Calculated properties

- ZnBeTe2 (I-42d): DFT (r2SCAN) volume per atom 25.4 A^3/atom
- LiHC2O2 (P-1): r2SCAN+rVV10 volume per atom 9.5 A^3/atom [experimental value: volume 9.79 Å³/atom (120 K, diffraction)]